crystal & space group & method & volume [Å³ per atom] & experimental value \\
\hline
CrNiIr & P21/m & r2SCAN meta-GGA & 12.4 & - \\
tetragonal Ca$_4$PS$_2$Cl & I4/mmm & r2SCAN meta-GGA & 23.9 & - \\
monoclinic C$_4$H$_7$BF$_2$N$_2$O$_2$ & P2$_1$/c & r²SCAN+rVV10 & 8.9 & volume 9.56 Å³/atom (120 K, diffraction) \\
monoclinic Pd$_3$Cu$_6$Au & P2$_1$/m & r2SCAN meta-GGA & 13.2 & - \\
monoclinic CsFeBP$_2$O$_8$(OH) & P2$_1$/c & r²SCAN+U & 13.0 & volume 12.82 Å³/atom (293 K, diffraction) \\
orthorhombic Nb$_2$V$_2$CoNi & Amm2 & r2SCAN meta-GGA & 13.9 & - \\
orthorhombic Sc$_6$CuIn$_5$ & Cmmm & r2SCAN meta-GGA & 21.4 & - \\
triclinic KPbHF$_6$ & P1 & r2SCAN meta-GGA & 15.2 & - \\
rhombohedral NaLiPb$_2$Br$_6$ & R3 & r²SCAN+rVV10 & 30.6 & - \\
monoclinic CrNiRu$_3$ & P2$_1$/m & r2SCAN meta-GGA & 12.8 & - \\
triclinic C$_{15}$H$_{18}$O$_4$S & P$\bar{1}$ & r²SCAN+rVV10 & 8.7 & - \\
orthorhombic Ca$_2$Zn$_3$Al$_5$ & Ibam & r2SCAN meta-GGA & 19.4 & - \\
monoclinic La$_6$As$_2$TeSe$_3$ & C2/m & r²SCAN+rVV10 & 29.5 & - \\
tetragonal HfZnGe & P4/nmm & r2SCAN meta-GGA & 16.8 & - \\
tetragonal Ba$_2$CaCu$_2$MoO$_8$ & P4/mmm & r²SCAN+U & 13.2 & - \\
tetragonal Sc$_5$Al$_2$As & I4/mcm & r2SCAN meta-GGA & 20.6 & - \\